| Crystal | Space group | Case | lab value | Theory | Remark | Result |
|---|---|---|---|---|---|---|
| MoVS4 | P-6m2 | +1% uniaxial strain along [1-100] | - | rev-vdW-DF2 | - | volume per atom 17.5 Å³/atom |
| Ti2AgCu | P4mm | - | - | EAM (force field) | doubtful: it relaxed to a cell whose proportions differ from the given one's by over 8% | min. optical phonon freq. at Γ (imag. as negative) 128.7 1/cm |
| B2 LuAu | - | -2% biaxial strain in the (111) plane | unstrained LuAu (Pm-3m): volume 21.35 Å³/atom (diffraction) | r2SCAN | - | volume per atom 21.2 Å³/atom |
| MgCdZn2O4 | Amm2 | -1.6% uniaxial strain along [010] | - | r2SCAN | - | CBM effective mass 0.23 m0 |
| beta-Si3N4 | - | - | Si3N4 (amorphous): band gap 5.0 eV (stoichiometric) | GFN1-xTB (tight binding) | - | theoretical energy band gap 4.86 eV |
| AuSbTe2 | R3m | -1.5% biaxial strain in the (11-20) plane | - | PBE | doubtful | ΔE vs. the undeformed cell 2.408 meV per atom |
| Ba3MgSi8 | Cmmm | - | - | SevenNet-l3i5 (machine-learned potential) | - | min. optical phonon freq. at Γ (imag. as negative) -111.3 1/cm |
| Re2Co4TlGa | R-3m | - | - | PET-OMat-S (machine-learned potential) | not the ground state; without LO-TO splitting | highest optical phonon frequency at Γ 283 1/cm |
| ordered CdTe0.5S0.5 | P4/mmm | - | - | MACE-MPA-0 (machine-learned potential) | - | min. optical phonon freq. at Γ (imag. as negative) -74.64 1/cm |
| VPbPCl | - | free-standing 2D crystal | - | RPBE | doubtful | density of states N(E) averaged over approximately EF ± 0.2 eV 0.342 states/eV per atom |
| Ta2W3C2N3 | Pm | - | - | LDA | - | avg. NN distance at the Ta site (6 neighbors) 2.196 Å |
| BiSbSe3 | - | free-standing 2D crystal | - | HSE06 | - | theoretical energy band gap 1.18 eV |
| GaAs | - | - | bulk modulus 75 GPa (cubic) | BLYP | - | K0 52 GPa |
| In3PAsBi | Imm2 | - | - | LDA | - | E_f -0.09 eV per atom |
| W2MoSi6 | C222 | +4.5% uniaxial strain along [100], other dimensions held | - | HSE06 | - | theoretical smallest valence-to-conduction band gap at the same k-point 0.960 eV |
| LiRh | P-6m2 | -1% biaxial strain in the (0001) plane | unstrained LiRh (P-6m2): band gap 0 eV (a metal, no gap) | PBEsol | - | theoretical energy band gap 0.00 eV |
| ScGaAlN3 | I4mm | - | - | PBE | - | hole eff. mass (directional harmonic avg.) 0.327 m0 |
| TiSi2C3 | P3m1 | - | - | PBE | - | hole eff. mass (directional harmonic avg.) 0.507 m0 |
| Ca2Ti2MnO8 | C2/m | - | - | PBEsol | - | unit-cell edge length a 11.03 Å; cell parameter along the b axis 6.027 Å; unit-cell parameter c 4.921 Å; density 3.883 g/cm3; nearest-neighbor distance averaged over all atoms 1.954 Å; interaxial angle β in the conventional cell 110.2 ° |
| Au2GeS3 | Fdd2 | - | - | PBEsol | - | E_f -0.10 eV per atom |
| PbGe3Se4 | Pm | +1.5% biaxial strain in the (001) plane | - | GLLB-SC | - | CBM effective mass 0.49 m0 |
| HfWO5 | Pmn21 | at 4 GPa | - | HSE06@PBE | - | theoretical smallest valence-to-conduction band gap at the same k-point 2.520 eV |
| SnO2 | Pbca | - | SnO2 (P42/mnm): band gap 3.6 eV (300 K, optical) | HSEsol | - | theoretical smallest valence-to-conduction band gap at the same k-point 2.528 eV |
| ordered Sn1.5Ge1.5N4 | C2 | -0.5% uniaxial strain along [100] | - | PBE | - | CBM effective mass 0.11 m0 |
| ordered Zr1.5Ti0.5N | Imma | Ima2 order | - | PBE | - | volume per atom 15.2 Å³/atom |
| CaCd2 | P63/mmc | - | - | PBE | - | density of states N(E) averaged over approximately EF ± 0.4 eV 0.512 states/eV per atom |
| InAl2PAs2 | I-4m2 | at 2 GPa | - | PW91 | - | hole eff. mass (directional harmonic avg.) 0.204 m0 |
| MoN | P63/mmc | +1.6% uniaxial strain along [0001] | - | PBEsol | - | mean strain normal to the load axis -0.381 % |
| AsBiO4 | Cmcm | - | - | WC | - | hole eff. mass (directional harmonic avg.) 0.595 m0 |
| CuGaSeTe | P4/mmm | - | CuGaSeTe (I-42d): band gap 1.4 eV (film, optical transmittance and reflectance) | vdW-DF-C09 | - | theoretical energy band gap 0.00 eV |
| TaWMo2N2 | P21/m | - | - | PBEsol | - | E_f -0.59 eV per atom |
| ScInAl2N4 | P2/m | - | - | LDA | - | theoretical energy band gap 1.78 eV |